DFT results

We ran MACE-MPA-0+D3(BJ) (machine-learned potential) on the zincblende MgSe(110) surface (10.5 Å thick layer) and found that its γ_surf is 0.7 J/m².

We ran r2SCAN+D3(BJ) on a 2D sheet of GaS (P-6m2, #187) (1-layer slab) and found that its ionization potential (IP) is 6.5 eV. When GaS (P63/mmc) is measured, the ionisation energy is 6.5 eV (ultraviolet photoemission in ultrahigh vacuum).

We ran GGA-PBEsol on InAl3Sb4 (Pmm2) and found that its E_f is -0.1 eV per atom.

When an I substitutional on Te (next to 3 Cd and 1 Zn) in ordered Cd₀.₅Zn₀.₅Te (R3m, #160) (1 of 14 replaced) is calculated with PET-MAD-S 1.6 (machine-learned potential), the substitution energy is 0.2 eV.

We ran PET-OMat-S (machine-learned potential) on the TaNbO₅(010) surface (Cm, #8) (7.7 Å thick layer) and found that its γ_surf is 0.6 J/m².

We ran r2SCAN+D3(BJ)-ATM on KCaCO3F (P-6m2) and found that its cell volume per atom is 14 Å³/atom. In the lab, it shows a volume of 14.32 Å³/atom (293 K, diffraction).

We ran MACE-MPA-0 (machine-learned potential) on Nb2Ti2C3N (I4/mmm) and found that its K0 is 294 GPa.

When NiCu (C2/m, #12) is calculated with GGA-PBEsol, the net magnetic moment μ is 0.1 Bohr magnetons per atom.

We ran GGA-PBEsol on the fluorite-type Al₂Cu(110) surface (Fm-3m, #225) (4.1 Å thick layer) and found that its WF is 4.5 eV.

When a neutral Zn self-interstitial in ordered Mg₀.₅Zn₀.₅O (Pmn2₁, #31) (32-atom supercell) is calculated with GGA-PBE, the largest host-atom relaxation distance is 1.073 Å.

We ran r2SCAN+D3(BJ) on TiPBr (P3m1, #156) and found that its harmonic mean of the directional hole effective masses is 0.949 m0.

When the SrGe₂(11-20) surface (P-3m1, #164) (4.1 Å thick layer) is calculated with RPBE+D3 (remark: doubtful: the gap is so narrow that the bands may be crossed or inverted), the calculated energy gap is 0.0 eV.